Calculated properties

- tetragonal NiFe2 (I4/mmm), neutral interstitial N atom, 27-atom cell: DFT (PBE) largest displacement of a host atom 0.098 Å
- In2Ga3PAs4 (R3m), (11-20) surface, 4.1 Å film: HSE06+D3(BJ) theoretical min. direct gap 2.524 eV
- orthorhombic Nb6AsP5 (Imm2), (010) surface, 15.1 Å film: r2SCAN meta-GGA (remark: doubtful: it includes the strain energy of another functional's geometry) surface energy 2.90 J m⁻²
- monoclinic ordered Ge0.5Si0.5O2 (P21/c), (010) surface, 6.5 Å film: vdW-DF-cx electron affinity 5.54 eV
- D022 TiAl3 (I4/mmm), (100) surface, 7.6 Å film: RPBE (remark: doubtful: it includes the strain energy of another functional's geometry) surface energy 1.67 J m⁻²
- orthorhombic PtIrGe2 (Pmc21), (010) surface, 18.8 Å film: DFT (PBE) surface energy 1.60 J m⁻²
- orthorhombic ordered Ta0.5Nb0.5N (Imm2): PET-OMAD-S (machine-learned potential) cell volume per atom 10.7 Å³ per atom
- monoclinic Cu5Ni (C2/m), (100) surface, 6.1 Å film: r2SCAN meta-GGA surface energy 1.61 J m⁻²
- orthorhombic caesium triiodide (CsI3) (Pnma), (001) surface, 15.1 Å film: HSE06@PBE electron affinity 3.82 eV
- SnSc2O5, slab model of the (001) surface, about 10 Å thick (on the ordered crystal's own axes): HSE06 hybrid DFT theoretical min. direct gap 4.997 eV
- tetragonal RuFe (P4/mmm), (110) surface, 9.1 Å film: DFT (PBEsol) (remark: doubtful) surface energy 3.45 J m⁻²
- In3GaN3As (Pm): PET-MAD-S 1.6 (machine-learned potential) bulk elastic modulus 109 GPa
- trigonal dititanium carbide (R-3m), (11-20) surface, 7.7 Å film: MACE-MPA-0 (machine-learned potential) surface energy 2.84 J m⁻²
- ZrTiSe3Te (Pm): PET-MAD-S 1.6 (machine-learned potential) (remark: doubtful: it includes the strain energy of another functional's geometry) formation enthalpy -1.27 eV per atom
- hexagonal VGaC2 (P63mc): revPBE hole effective mass (harmonic mean over directions) 0.534 m₀
- orthorhombic ordered PbS0.6Se0.4 (Immm): r2SCAN meta-GGA cell volume per atom 27.8 Å³ per atom
- Ga5AlAs6 (P3m1), neutral Ga vacancy (site 1 of 5), 48-atom cell: DFT (PBEsol) average outward relaxation of the first-neighbor shell around the defect -0.269 Å, largest displacement of a host atom 0.363 Å
- GeSi7 (Pm), In substituting for Ge (site 2 of 2), 1 in 4: DFT (PBE) theoretical occupied-unoccupied gap 0.000 eV
- monoclinic Al2GaPAs2 (Cm), Te replacing P, 1 in 6: DFT (PBEsol) theoretical widest band gap in the vicinity of the Fermi level 1.322 eV, theoretical occupied-unoccupied gap 0.000 eV
- rhombohedral Al2GaIn2P5 (R3m), (11-20) surface, 8.0 Å film: HSE06+D3(BJ) theoretical min. direct gap 2.396 eV
- hexagonal boron monoarsenide (BAs) (P63/mmc), two-dimensional structure, 2 layers: DFT-LDA theoretical min. direct gap 0.238 eV; vs measured: bulk BAs (zinc blende, F-43m): smallest direct gap 4.12 eV (300 K, spectroscopic ellipsometry)
- hexagonal LuCsS2 (P63/mmc), (11-20) surface, 5.9 Å film: PET-OMAD-S (machine-learned potential) surface energy 0.56 J m⁻²
- tetragonal Ag2HfSc (P4/mmm): revPBE near-Fermi-level density of states (DOS, window half-width ≈ 0.4 eV) 1.073 states/eV per atom
- monoclinic NbTaPdS6 (Cm), two-dimensional structure, 1 layer: rev-vdW-DF2 cleavage energy 0.38 J m⁻²